Calculated properties

With r2SCAN with spin–orbit coupling, we obtain for TaTl3SeS3 (space group R3m, #160) a r2SCAN gap with the coupling of 2.03 eV.
With r2SCAN with spin–orbit coupling, we obtain for InScAg2Se4 (space group I-4, #82) a r2SCAN gap with the coupling of 1.58 eV.
With r2SCAN with spin–orbit coupling, we obtain for PbBaCs2Sb2 (space group Pmc21, #26) a r2SCAN gap with the coupling of 0.31 eV.
Calculations on HfP2S6 (space group Fdd2, #43) with r2SCAN with spin–orbit coupling yield a r2SCAN gap with the coupling of 2.59 eV.
With r2SCAN with spin–orbit coupling, we obtain for matlockite-type CaIF (space group P4/nmm) a r2SCAN gap with the coupling of 4.43 eV.
With r2SCAN with spin–orbit coupling, we obtain for Sr2Ti6O11N2 (space group Cm) a r2SCAN gap with the coupling of 2.17 eV.
With r2SCAN with spin–orbit coupling, we obtain for Bi2GeSe4 (space group R3m) a r2SCAN gap with the coupling of 0.00 eV.
Calculations on C10H12O4S (space group P21, #4) with r2SCAN with spin–orbit coupling yield a r2SCAN gap with the coupling of 4.50 eV.
Calculations on BiAgOS (space group Pcca, #54) with r2SCAN with spin–orbit coupling yield a r2SCAN gap with the coupling of 1.29 eV. When BiAgOS (tetragonal ZrSiCuAs type, P4/nmm) is measured, the band gap is 1.5 eV (powder, diffuse reflectance UV-Vis).
With r2SCAN with spin–orbit coupling, we obtain for Rb2Mg(SeO4)2·6H2O (space group P21/c, #14) a r2SCAN gap with the coupling of 4.94 eV.
With r2SCAN with spin–orbit coupling, we obtain for Sn2BiKF8 (space group P2/m, #10) a r2SCAN gap with the coupling of 2.65 eV.
With r2SCAN with spin–orbit coupling, we obtain for RbFr2AsI6 (space group Fm-3m, #225) a r2SCAN gap with the coupling of 2.35 eV.
With r2SCAN with spin–orbit coupling, we obtain for IrLiRb2H6 (space group P-3m1, #164) a r2SCAN gap with the coupling of 3.48 eV.
With r2SCAN with spin–orbit coupling, we obtain for ordered Cd0.5Zn0.5S (space group Pna21, #33) a r2SCAN gap with the coupling of 2.06 eV.
With r2SCAN with spin–orbit coupling, we obtain for SnBa2S4 (space group Ama2, #40) a r2SCAN gap with the coupling of 2.98 eV.
With r2SCAN with spin–orbit coupling, we obtain for C10H18N8S2 (space group C2/c) a r2SCAN gap with the coupling of 4.00 eV.